Formula	Space group	Case	experimental value	Theory	Result
lithium calcium magnesium bromide Li2CaMgBr6	No. 146	-	-	vdW-DF	V/N 28.1 Å³/atom
C3H5N9	P-1	at 3 GPa	-	DFT (LDA)	calculated E_gap 2.98 eV
intermetallic WCrNi6	No. 25	-1% strain applied along the [010] axis	-	DFT (PBEsol)	cell length a 4.116 Å; b-axis length 4.898 Å; c-axis lattice parameter 4.363 Å; crystal density 11.10 g/cc; average nearest-neighbour interatomic distance 2.423 Å; smallest first-neighbour distance of chromium 2.450 Å
titanium tantalum nickel silicide TiTa2NiSi4	No. 25	-	-	PET-OMat-S (machine-learned potential)	softest optical mode frequency at q = 0 (negative if unstable) 86.50 1/cm
Ge2ZnO3	No. 11	-	-	rev-vdW-DF2	V/N 14.9 Å³/atom
barium silver antimonide BaAg4Sb2	No. 166	-	-	DFT (PBEsol)	V/N 23.6 Å³/atom
intermetallic La5CoSn	No. 123	ε_biax = -3.6% in the (001) plane	-	DFT (r2SCAN)	out-of-plane strain ε⊥ for the (001) orientation 4.417 %
intermetallic Co2NiAl2	No. 160	-	-	DFT (r2SCAN)	aggregate shear-wave velocity VS 3.375 km/s; Debye temperature derived from elastic moduli 494.7 K
Cs2NiBrCl5	No. 107	ε_biax = +2.4% in the (001) plane	-	hybrid DFT (HSE06)	out-of-plane strain ε⊥ for the (001) orientation -2.088 %
thallous telluride (Tl2Te)	No. 164	-	Tl2Te (C2/c): volume 32.68 Å³/atom (293 K, diffraction)	DFT (LDA)	V/N 32.2 Å³/atom
CuMoO4-III	P-1	+2% biaxial strain in the (001) plane, other dimensions held	-	MACE-MPA-0 (machine-learned potential)	strain energy 6.506 meV/atom; average in-plane stress (tensile positive) 4.190 GPa
silicon(IV) oxide (SiO2)	No. 182	-	SiO2 (P42/mnm): optical gap 8.75 eV (single crystal, 290 K, optical absorption threshold)	TM	calculated Eg^dir 5.478 eV